We ran AM05 on zinc-blende ZnS (space group F-43m) and found that its volume is 19.7 Å³ per atom. As measured, ZnS (F-43m) has a volume of 20.51 Å³/atom (diffraction).
We ran DFT (PBEsol) on orthorhombic Ga$_{4}$AlSb$_{5}$ (space group Imm2, no. 44) and found that its volume is 28.7 Å³ per atom.
When tetragonal cadmium aluminum oxide (space group I4$_{1}$/amd, no. 141) is calculated with RPBE, the calculated widest gap near the Fermi level is 2.763 eV and the calculated gap between filled and empty levels is 2.763 eV.
When the (11$\bar{2}$0) surface plane of trigonal InGaN$_{2}$ (space group P3m1, no. 156) (5.0 Å thin film) is calculated with HSE06@PBE, the calculated smallest direct gap is 1.624 eV. In the lab, In0.5Ga0.5N (alloy, wurtzite, P63mc) shows a band gap of 1.75 eV (film, 295 K, optical absorption).
When tetragonal Na$_{2}$FeCdAs$_{2}$ (space group P$\bar{4}$m2, no. 115) is calculated with DFT (PBEsol), the calculated band gap is 0.00 eV.
When the (110) surface of zinc-blende InP (space group F-43m) (6.2 Å film) is calculated with PBE+D3 (remark: doubtful: it includes the strain energy of another functional's geometry), the surface energy is 0.84 J/m². In experiments on it, the surface energy is 0.86 J/m² (single crystal, (110) face, indentation bend fracture).
When scandium-site zinc in a sheet of BiScSTe$_{2}$ (dopant: Zn, 25%) is calculated with r2SCAN meta-GGA, the height between the outermost atoms is 6.947 Å, the mean distance from the doped site to its 6 nearest neighbours is 3.231 Å and the change in area per atom is 0.000 %.
When In4Al3GaO12 (space group R3) is calculated with DFT (PBE), the electron effective mass is 0.24 electron masses.
We ran r2SCAN meta-GGA on the (110) surface plane of tetragonal hafnium zirconate (space group I4$_{1}$/a, no. 88) (7.1 Å thin film) (remark: doubtful: it includes the strain energy of another functional's geometry) and found that its surface energy is 1.26 J/m².
When a neutral gallium vacancy (site 1 of 2) in monoclinic In$_{3}$Ga$_{2}$AlN$_{6}$ (space group Cm, no. 8) (36-atom supercell) is calculated with DFT (PBE), the mean outward shift of the defect site's first shell of neighbours is 0.292 Å and the largest shift of a host atom is 0.310 Å.
When the (101) surface plane of tetragonal CsFe$_{2}$As$_{2}$ (space group I4/mmm, no. 139) (7.2 Å thin film) is calculated with DFT (PBEsol), the work function is 3.57 eV. As measured, CsFe2As2 (122-type iron arsenide, I4/mmm) has a work function of 1.3 eV ((001) face, photoemission spectroscopy).
When the (10$\bar{1}$0) surface plane of trigonal Ni$_{2}$In$_{3}$ (space group P$\bar{3}$m1, no. 164) (11.3 Å thin film) is calculated with DFT (PBE) (remark: doubtful: it includes the strain energy of another functional's geometry), the surface energy is 1.15 J/m².
When cubic Nb$_{4}$Co$_{4}$SnPb$_{3}$ (space group P$\bar{4}$3m, no. 215) is calculated with DFT (PBEsol), the shear modulus (Hill average) is 70.97 GPa, the Young's modulus (Hill average) is 186.0 GPa, the highest zone-centre vibration of the computed cell is 280.4 cm⁻¹, the energy of mixing from NbCoSn and NbCoPb in the F-43m structure is 0.745 meV/atom, the Poisson's ratio (Hill average) is 0.310 and the longitudinal speed of sound in a polycrystal is 4.936 km/s.
When cobalt-site magnesium (6-fold site) in tetragonal cobalt(II,III) sulfide (space group I4$_{1}$/amd, no. 141) (1/12 substitution) is calculated with r2SCAN meta-GGA, the lattice constant a is 6.633 Å, the lattice constant c is 9.286 Å, the mean distance from the doped site to its 6 nearest neighbours is 2.452 Å and the change in volume per atom is 3.187 %.
When Ta5NbW6 (space group Cm) is calculated with PET-OMat-S (machine-learned potential), the bulk modulus is 233 GPa.
When trigonal cuprous iodide (space group P3m1, no. 156) is calculated with PBE+D3, the volume is 27.3 Å³ per atom. Experiment gives CuI (F-43m) a volume of 27.74 Å³/atom (diffraction).
When a neutral Nb interstitial in YScNb2O8 (space group P2) (24-atom cell, from the pure elements) is calculated with DFT (PBEsol), the formation energy is 2.84 eV.
When aluminum-site lead in cubic Li$_{2}$AgAl (space group F$\bar{4}$3m, no. 216) (1/8 substitution) is calculated with PW91, the density of states within about 0.4 eV of the Fermi level is 0.332 states/eV per atom.
We ran PBE+D3(BJ) on an isolated sheet of orthorhombic Mn$_{2}$FeO$_{6}$ (space group Cmce, no. 64) (thickness of 2 layers) (remark: not the ground state) and found that its density of states within about 0.2 eV of the Fermi level is 0.545 states/eV per atom, its spin polarisation near the Fermi level is -99.98 % and its largest spin moment on one atom is 2.782 μB.
We ran CHGNet 0.3.0 (machine-learned potential) on tetragonal tantalum tetratelluride (space group P4/mcc, no. 124) (remark: doubtful: it relaxed to a cell whose proportions differ from the given one's by over 8%) and found that its volume is 29.9 Å³ per atom. When TaTe4 (P4cc) is measured, the volume is 28.89 Å³/atom (diffraction).
We ran DFT (PBE) on the (001) surface plane of anatase hafnium dioxide (space group I4$_{1}$/amd, no. 141) (5.3 Å thin film) and found that its ionization energy is 5.87 eV.
We ran r2SCAN meta-GGA on the (001) surface of MoCrSi2 (space group P21) (9.4 Å film) and found that its work function is 3.97 eV.
When a neutral germanium antisite on the silicon site (site 2 of 4) in monoclinic SnSi$_{4}$C$_{3}$Ge$_{2}$ (space group Cm, no. 8) (30-atom supercell, referenced to the pure elements) is calculated with WC (remark: doubtful: it includes the strain energy of another functional's geometry), the formation energy is 0.35 eV.
When the (110) surface plane of orthorhombic ZrTiSi$_{4}$ (space group F222, no. 22) (6.4 Å thin film) is calculated with DFT (PBEsol), the work function is 4.13 eV.
When rhombohedral iron palladium (space group R$\bar{3}$m, no. 166) is calculated with DFT (PBEsol) (remark: without LO-TO splitting), the highest zone-center phonon is 251 cm⁻¹.
We ran PBE+D3 on the (10$\bar{1}$0) surface plane of hexagonal magnesium telluride (space group P6$_{3}$mc, no. 186) (3.9 Å thin film) and found that its electron affinity is 2.93 eV.
When the (100) surface plane of tetragonal Ti$_{4}$CN (space group I$\bar{4}$m2, no. 119) (8.3 Å thin film) is calculated with vdW-DF-cx (remark: doubtful: it includes the strain energy of another functional's geometry), the surface energy is 2.27 J/m².
When chlorine-site selenium in zinc-blende cuprous chloride (space group F$\bar{4}$3m, no. 216) (1/16 substitution) is calculated with PBEsol+D3(BJ) (remark: doubtful: it includes the strain energy of another functional's geometry), the substitution energy is 1.26 eV.
When a sheet of beta-GaSe (space group P63/mmc) (4 layers) is calculated with HSE06@PBE, the calculated smallest direct gap is 1.847 eV. When bulk GaSe (P63/mmc) is measured, the smallest direct gap is 1.97 eV (powder, diffuse reflectance).
When silicon-site cerium (site 1 of 4) in monoclinic GeSi$_{2}$N$_{4}$ (space group Pm, no. 6) (1/12 substitution) is calculated with PW91+U, the calculated widest gap near the Fermi level is 1.858 eV and the calculated gap between filled and empty levels is 1.858 eV.
When FeCoPtNi (space group P4/mmm) is calculated with DFT (PBE), the density of states within about 0.4 eV of the Fermi level is 0.819 states/eV per atom, the spin polarisation near the Fermi level is -42.42 % and the largest spin moment on one atom is 2.885 μB.
When orthorhombic Ba$_{2}$OI$_{2}$ (space group Ibam, no. 72) is calculated with SevenNet-l3i5+D3(BJ) (machine-learned potential), the formation energy is -2.44 eV per atom.